DFT results

r²SCAN+rVV10 gives Sr2MoO5 (strontium molybdenum oxide) [P21/c, monoclinic] an average volume per atom of 13.6 Å3/atom.
HSE predicts that orthorhombic GeN2Zn has a theoretical E_gap of 3.28 eV. Experiment gives it a band gap of 3.2 eV (powder, diffuse reflectance at room temperature).
r²SCAN+U gives Fr2BiCu3F11 (francium bismuth copper fluoride) [Cm, monoclinic] a B_0 of 38 GPa.
r²SCAN gives MnGaB (manganese gallium boride) [Pnma, orthorhombic] a max. atomic moment of 2.35 Bohr magnetons, a magnetisation μ_0M of 0.00 T, a magnitude of the spin polarization at the Fermi level of 0.00 % and an energy by which FM order is favored over the best competing order of -68 meV per magnetic atom.
r²SCAN+rVV10 gives AuNSSi [C2/c, monoclinic] a formation energy per atom of -0.65 eV per atom.
r²SCAN+rVV10 gives Mg3O5Te [Pmn21, orthorhombic] a crystal density of 4.16 g/cm3, a decomposition energy ΔE_d (compound minus competing phases) of 147 meV per atom and a cohesive energy E_c of 4.76 eV per atom.
r²SCAN gives BaNi2Fe2N4 (barium nickel iron nitride) [P21/m, monoclinic] an average volume per atom of 12.9 Å3/atom.
r²SCAN+rVV10 gives BrSSc [Pmmn, orthorhombic] a B_0 of 29 GPa.
r²SCAN+U predicts that Mn6CrO7 (manganese chromium oxide) [P42/mmc, tetragonal] has an average volume per atom of 13.0 Å3/atom.
r²SCAN predicts that CaIn2O2 (calcium indium oxide) [P-3m1, trigonal] has an average volume per atom of 17.9 Å3/atom.
r²SCAN predicts that La2MgO4 (lanthanum magnesium oxide) [C2/m, monoclinic] has a net magnetic moment μ of 0.00 μ_B/atom.
r²SCAN predicts that Al2B6H3LiO16Si [Cm, monoclinic] has a crystal density of 3.46 g/cm3, a decomposition energy ΔE_d (compound minus competing phases) of 100 meV per atom and a cohesive energy E_c of 5.98 eV per atom.
DD-RSH-CAM with spin-orbit coupling predicts that ordered Zr0.5Ti0.5S3 [Pm, monoclinic] has a theoretical bandgap difference (lowest direct − fundamental, DD-RSH-CAM) of 0.02 eV.
r²SCAN+rVV10 gives BiCu4O4 (bismuth copper oxide) [P1, triclinic] a crystal density of 7.74 g/cm3, a decomposition energy ΔE_d (compound minus competing phases) of 70 meV per atom, a cohesive energy E_c of 4.15 eV per atom and an electronic DOS g(E_F) of 0.09 per eV per atom.
r²SCAN+U gives ZnNiZrO5 (zinc nickel zirconium oxide) [P2/c, monoclinic] a net magnetic moment μ of 0.00 μ_B/atom.
r²SCAN+U+V (U and V by linear response) predicts that Tc2OBr2Cl4 [C2/m] (element: Tc) has a maximum atomic moment m_max within r²SCAN+U+V of 1.50 Bohr magnetons.
r²SCAN predicts that the (010) face of Mn-Pb compound Mn3Pb [Cmcm, orthorhombic] has a work function of 4.16 eV.
r²SCAN predicts that La3O5 (lanthanum oxide) [P63/mcm, hexagonal] has a formation energy per atom of -3.33 eV per atom.
r²SCAN+rVV10 predicts that TiTa2O7 [Pnna] (no spin) has a formation energy per atom of -3.17 eV per atom.
r²SCAN gives Au2RuO5 [Pmmm] a net magnetic moment μ of 0.00 μ_B/atom.
r²SCAN predicts that Sr4N2S [Pnma] has a net magnetic moment μ of 0.00 μ_B/atom.
r²SCAN+rVV10 gives Tl4Ag2Hg5Te8 (thallium silver mercury telluride) [P-1, triclinic] a net magnetic moment μ of 0.00 μ_B/atom.
r²SCAN gives CaSc2Ni [Cmcm] (remark: the magnetic order is undecided) a net magnetic moment μ of 0.02 μ_B/atom.
r²SCAN+rVV10 predicts that CsTiF5 (cesium titanium fluoride) [Pnma, orthorhombic] has a net magnetic moment μ of 0.00 μ_B/atom.
r²SCAN gives Fe3O6PoSr2 [Fmm2, orthorhombic] a net magnetic moment μ of 0.00 μ_B/atom.
r²SCAN+rVV10 predicts that Be2CN2O [P63/mmc, hexagonal] has a net magnetic moment μ of 0.00 μ_B/atom.
r²SCAN gives a (001)-oriented Cu2IrRe2RhS8 surface [P-1, triclinic] a γ_surf of 0.36 J m⁻².
r²SCAN+rVV10 gives ClCuP [C2/m, monoclinic] a formation energy per atom of -0.42 eV per atom.
r²SCAN+rVV10 gives Bi2IrTe5 [I4/mmm] an average volume per atom of 29.2 Å3/atom.
r²SCAN predicts that HfSi6 (hafnium silicide) [Pmma, orthorhombic] has a net magnetic moment μ of 0.00 μ_B/atom.
r²SCAN gives VS (vanadium sulfide) [P63/mmc, hexagonal] a net magnetic moment μ of 0.00 μ_B/atom.
r²SCAN+rVV10 gives Se4SiZr [Cmc21, orthorhombic] a formation energy per atom of -0.92 eV per atom.